Calculated properties

DFT-PBEsol gives Ge5 Si1 (P3m1, no. 156) (+2% (0001) biaxial strain) a mean atomic volume of 23.1 A^3/atom.
DFT-PBEsol predicts that Ni2CuSn (Ama2) (-1.2% biaxial strain in the (001) plane) has a mean atomic volume of 12.7 A^3/atom. Experimentally, unstrained Ni2CuSn (Fm-3m) has a volume of 13.05 Å³/atom (diffraction).